Simulation summary

When unstrained HfRh3 (Pm-3m) is measured, the volume is 14.96 Å³/atom (diffraction). At the SevenNet-l3i5 (machine-learned potential) level, HfRh3 in Pm-3m (-3.6% biaxial strain in the (001) plane) shows a volume per atom of 15.0 Å³/atom.
According to DFT-LDA, ScHfCu2 in P4/mmm (remark: without LO-TO splitting) has a highest-frequency Γ mode without LO–TO splitting of 235 1/cm.
According to PBE+D3, CsBa2PI2 in P-6m2 ([0001], [11-20] shear strain component = +2.25%) has a softest optical mode frequency at q = 0 (negative if unstable) of 31.48 1/cm.
At the DFT (PBEsol) level, NbWCo4 in F-43m shows a length of lattice vector a of 6.585 Å, a theoretical density of 11.92 g/cc, a ⟨dNN⟩ of 2.458 Å, a shortest Co–neighbor distance in the first coordination shell of 2.322 Å and a d_max from Co to its first coordination shell of 2.334 Å.
According to MACE-MPA-0 (machine-learned potential), Ba4Zr3SnO12 in Im-3m has a bulk elastic modulus of 144 GPa.
According to DFT-LDA, AgCu2Sn in F-43m has a volume per atom of 15.0 Å³/atom.
In the lab, unstrained K3NaCr2O8 (P-3m1) shows a volume of 15.96 Å³/atom (diffraction). At the SevenNet-0 (machine-learned potential) level, trigonal K3NaCr2O8 (+3% [0001] uniaxial strain) shows a volume per atom of 17.1 Å³/atom.
In experiments on Se (hexagonal tellurium structure), the band gap is 1.8 eV (298 K). At the MS2 level, selenium (Se) in C2/m shows a calculated band gap Eg of 0.00 eV.
According to PET-MAD-S 1.6 (machine-learned potential), WSi2C3 in P3m1 has a volume per atom of 11.1 Å³/atom.
At the PBE+D3(BJ) level, zirconium ditelluride (ZrTe2) in P-3m1 shows a bulk elastic modulus of 34 GPa.
According to DFT-LDA, Ti2SiGe in P-6m2 (-2% (11-20) biaxial strain) has a volume per atom of 16.3 Å³/atom.
According to DFT (PBE), titanium arsenide (TiAs) in P63/mmc has a DOS at the Fermi level of 0.906 states/eV per atom, a spin polarization near the Fermi level of 5.17 % and a maximum atom-resolved spin moment of 0.167 Bohr magnetons.
According to r2SCAN meta-GGA, CrO in P42/mmc (+1.6% biaxial strain in the (001) plane) (remark: doubtful) has a harmonic average of the effective mass of holes over crystal directions of 5.707 m_0.
At the PBE+U level, Gd2Ni17Si9 in Fmmm shows a volume per atom of 12.4 Å³/atom.
According to DFT-LDA, Sn2GeSi in Pm has an E_f of 0.11 eV per atom.
At the DFT (PBEsol) level, titanium monosilicide (TiSi) in Cmmm (-1% (010) biaxial strain) shows a volume per atom of 14.1 Å³/atom.
According to PBE0, Mo4Se4TeS3 in Cm has a calculated band gap Eg of 1.71 eV.
According to DFT (PBEsol), a nanosheet of WMoO6 has a length of lattice vector a of 3.715 Å, a b of 3.806 Å, a ⟨dNN⟩ of 1.781 Å and a vertical height h between the lowest and highest atoms of 6.321 Å.
According to SevenNet-l3i5 (machine-learned potential), chalcopyrite silver indium sulfide in I-42d has a softest optical mode frequency at q = 0 (negative if unstable) of 38.81 1/cm.
At the PW91 level, NbV2MoSe6 in R3 (remark: doubtful) shows an electronic density of states near the Fermi level (within about 0.2 eV) of 0.669 states/eV per atom, a spin polarization near the Fermi level of 17.18 % and a maximum atom-resolved spin moment of 1.395 Bohr magnetons.
As measured, Ge2SSe (alloy, Pnma) has a band gap of 1.28 eV (optical absorption). At the r2SCAN+rVV10 level, Ge2SSe in R-3m shows a calculated band gap Eg of 0.00 eV.
According to r2SCAN meta-GGA, LiAg2Al in Pm-3m (remark: doubtful) has an electronic density of states near the Fermi level (within about 0.4 eV) of 0.283 states/eV per atom and an energy per atom referenced to the Fm-3m atomic arrangement of 68.31 meV atom⁻¹.
At the DFT (PBEsol) level, HInO2 in Pmn21 (+3% [001] uniaxial strain) shows an energy relative to the unstrained structure of 4.331 meV atom⁻¹ and a longitudinal stress in uniaxial tension (+) or compression (−) of 4.836 GPa.
According to DFT (PBE), AgCu3O2 in R-3m has an E_f of -0.30 eV per atom.